Computed values

With DFT-PBEsol, we obtain for MgCoGa₂ [P2₁/c, #14] (remark: without LO-TO splitting) a highest-frequency Γ mode without LO–TO splitting of 295 1/cm. Calculations on SrCaAuZn [Amm2, #38] with DFT-PBEsol (remark: without LO-TO splitting) yield a highest-frequency Γ mode without LO–TO splitting of 167 1/cm. With r2SCAN+SOC, we obtain for neutral hydrogen at an interstitial site in Ba₃Au [Cmcm, #63] (24-atom simulation cell, Au-rich chemical potentials) (remark: doubtful: it includes the strain energy of another functional's geometry) a formation energy of -0.88 eV. Calculations on the (010) face of Sr₂Cu₂HfSe₅ [C2/m, #12] (film thickness 8.0 Å) with HISS+SOC yield an ionization potential of 5.41 eV. Calculations on TiPt3Te8 [P-3m1] with optB88-vdW yield an average DOS within approximately ±0.4 eV of the Fermi level of 0.536 states/eV per atom. Calculations on the (11-20) face of HfTiN [P3m1, #156] (film thickness 15.5 Å) with DFT-r2SCAN yield an average DOS within approximately ±0.2 eV of the Fermi level of 0.718 states/eV per atom. Calculations on the (100) face of Na₂ZnPH [P2₁/m, #11] (film thickness 12.0 Å) with DFT (LDA) yield an electron affinity χ of 1.46 eV. Calculations on a neutral vacant sulfur site (site 2 of 8) in Hg₃Zn₅S₈ [Pm, #6] (32-atom supercell) with DFT-HSE06 yield a calculated largest eigenvalue gap in the neighborhood of the Fermi level of 1.970 eV and a calculated electronic gap between occupied and empty levels of 1.970 eV. With DFT-HSE06, we obtain for CaGeTe₂ [Pm, #6] a calculated largest eigenvalue gap in the neighborhood of the Fermi level of 1.347 eV and a calculated electronic gap between occupied and empty levels of 1.347 eV. Calculations on cadmium substituting for silver (site 4 of 4) in Sr₂Ag₅Al₃ [C222, #21] (on 1 of 15 sublattice sites) with PET-OMat-S (machine-learned potential) yield an energy of substitution of 0.03 eV. Calculations on the (100) face of Ag₂CuInSe₄ [I-42m, #121] (film thickness 7.1 Å) with r2SCAN+SOC yield a work function of 5.60 eV. Calculations on Sb substituting for P (next to 3 Mo and 3 Ta) in TaNbMo4P6 [P-6m2] (1 in 18) with DFT-r2SCAN yield an a-axis lattice constant of 3.278 Å, a lattice constant c of 19.55 Å, a ⟨d⟩ from the doped site to its 6 NNs of 2.665 Å and a relative change in volume per atom of 1.882 %. With r2SCAN+SOC, we obtain for InSnSb [R3m] an average DOS within approximately ±0.4 eV of the Fermi level of 0.396 states/eV per atom. With r2SCAN+rVV10, we obtain for the (010) surface of La2ZnTiO6 [P21/c] (8.4 Å film) a calculated direct band gap of 3.448 eV. When bulk La2ZnTiO6 (P21/c) is measured, the band gap is 3.9 eV (powder, diffuse reflectance). Calculations on RbSr₂TaO₅ [Immm, #71] with DFT-PBEsol yield a minimum optical phonon frequency ω_min at the Γ point (imaginary modes negative) of 71.02 1/cm. Calculations on Sr₃CaPt₂Pd [R3m, #160] with DFT (LDA) yield a calculated energy gap of 0.00 eV. With DFT-HSE06, we obtain for bismuth substituting for mercury (site 2 of 2) in Hg₂Zn₄S₃Se₃ [P3m1, #156] (on 1 of 8 sublattice sites) a calculated largest eigenvalue gap in the neighborhood of the Fermi level of 1.364 eV and a calculated electronic gap between occupied and empty levels of 0.000 eV. Calculations on the (001) surface of BaIr4Ge6 [I-42m] (4.5 Å film) with DFT-HSE06 yield an average DOS within approximately ±0.2 eV of the Fermi level of 0.371 states/eV per atom. With DFT-PBEsol, we obtain for LaCeIr₂Ga₆ [Amm2, #38] an average volume per atom of 19.0 Å3/atom. With DFT-PBEsol, we obtain for neutral platinum on the iridium site in BaPtIrGe₂ [I-4m2, #119] (25-atom supercell) an average DOS within approximately ±0.4 eV of the Fermi level of 0.493 states/eV per atom. Calculations on Zn₂WO₄ [C2/c, #15] with SOGGA yield a hole effective mass (harmonic mean over directions) of 0.460 m_0. With DFT-r2SCAN, we obtain for In substituting for Ga in La3Ga4Cl [I4/mcm] (1 in 16) an a-axis lattice constant of 8.232 Å, a lattice constant c of 11.46 Å, a ⟨d⟩ from the doped site to its 3 NNs of 2.754 Å and a relative change in volume per atom of 1.111 %. With SevenNet-0 (machine-learned potential), we obtain for IrCo₁₀Ni₃ [P3m1, #156] a G_VRH of 69.43 GPa, a Hill-averaged Young's modulus of 182.8 GPa, a C11 of 267.4 GPa, a C12 of 152.6 GPa, a C13 of 87.90 GPa and a C33 of 300.2 GPa. With vdW-DF-cx, we obtain for D022 TaAl₃ an average DOS within approximately ±0.4 eV of the Fermi level of 0.188 states/eV per atom. Calculations on the (11-20) face of SrNiCu₂ [R-3m, #166] (film thickness 6.2 Å) with TM yield an average DOS within approximately ±0.2 eV of the Fermi level of 0.663 states/eV per atom. With DD-RSH-CAM, we obtain for strontium substituting for rubidium in RbK₂IrH₆ [Fm-3m, #225] (on 1 of 4 sublattice sites) a calculated electronic gap between occupied and empty levels of 0.000 eV. Calculations on nitrogen substituting for oxygen (3-fold site) in ScIn₂AlO₆ [C2/m, #12] (on 1 of 24 sublattice sites) with DFT-r2SCAN yield an energy of substitution of 4.70 eV. Calculations on a (100) slab of CaPdNiP₂ (t ≈ 8 Å, outermost Ca atoms replaced with Ba) with DFT-PBEsol yield a work function of 3.17 eV. With PET-OMat-S (machine-learned potential), we obtain for IrRhCoAl₃ [P4mm, #99] an enthalpy of formation of -0.88 eV atom⁻¹. With DFT-HSE06, we obtain for the (11-20) face of Fe₂Co [P-6m2, #187] (film thickness 3.6 Å) (remark: doubtful: the cells may differ in a second way, such as a distortion that only some of them made, so their differences needn't come from the stated change) a net spin moment of 2.70 μB per atom. Calculations on a sheet of ZrPt2S2Se4 [Cm] (1 layer) with DFT (LDA) (remark: doubtful: it includes the strain energy of another functional's geometry) yield an enthalpy of formation of -0.69 eV atom⁻¹. With DFT-PBEsol, we obtain for the (010) face of Sn₂Ge₃Te₅ [Cm, #8] (film thickness 4.3 Å) an ionization potential of 4.39 eV.